Computed values

Q: What does PBEsol give for C15 Ru₂La (#227)?
A: The La spin moment is 0.00 μB and the Ru spin moment is 0.00 μB.

Task: estimate the HSE06 with spin-orbit coupling result for calcite-type GaBO3 (R-3c) (on the r2SCAN structure).
Answer: theoretical Eg 6.2 eV

Q: What does PBEsol give for nichromite (nickel chromite)?
A: The ΔEf is -1.6 eV atom⁻¹.
In the lab, NiCr2O4 (Fd-3m) shows a formation enthalpy of -1375.7 kJ/mol (cubic, 298 K).

Task: estimate the HSE06+D3 result for potassium iodide (KI) (#225).
Answer: average volume per atom 41 Å^3/atom
When it is measured, the volume is 44.09 Å³/atom (diffraction).

Q: What does PBEsol give for tetragonal magnesium fluoride?
A: The cell parameter a is 4.639 Å and the c lattice constant is 3.063 Å.
Measurements on it find a = 4.628 Å (X-ray diffraction).

Q: What does PBE0 give for rock-salt ZrN (Fm-3m)?
A: The modulus of elasticity in shear (isotropic) is 165 GPa, the isotropic modulus of elasticity E is 412 GPa, the isotropic Poisson ratio ν is 0.251, the elastic stiffness constant C11 is 587 GPa, the elastic stiffness constant C12 is 121 GPa and the elastic stiffness constant C13 is 121 GPa.
In the lab, it shows a shear modulus of 159 GPa (NaCl type), a Young's modulus of 510 GPa (fcc), a Poisson's ratio of 0.25, a C11 of 471 GPa (295 K, neutron scattering) and a C12 of 88 GPa (rock salt).

Task: estimate the LDA result for Fe2TiO4 (Imma).
Answer: modulus of elasticity in shear (isotropic) 43.5 GPa, isotropic modulus of elasticity E 121 GPa and isotropic Poisson ratio ν 0.384

Q: What does r²SCAN0 give for AlTaNi₂ (#225)?
A: The cell parameter a is 5.903 Å.
When it is measured, a = 5.96 Å.

Task: estimate the B3LYP result for CsCl-type thallium bromide.
Answer: bulk modulus B 18 GPa
Experiment gives it a bulk modulus of 21.3 GPa (CsCl type, 300 K, isothermal, converted from adiabatic value).

Q: What does optB86b-vdW give for α-manganese(II,III) oxide?
A: The modulus of elasticity in shear (isotropic) is 41.2 GPa, the isotropic modulus of elasticity E is 112 GPa, the isotropic Poisson ratio ν is 0.358, the elastic stiffness constant C11 is 239 GPa, the elastic stiffness constant C12 is 93.0 GPa and the elastic stiffness constant C13 is 99.3 GPa.

Q: What does HSE06+D3 give for skutterudite Ru₄CeSb₁₂?
A: The Ce spin moment is 1.03 μB.

Q: What does HSEsol give for SnVRh₂ (#139)?
A: The cell parameter a is 4.145 Å and the c lattice constant is 6.910 Å.
Experiment gives SnVRh2 (I4/mmm) a = 4.062, c = 7.291 Å (tetragonally distorted Heusler).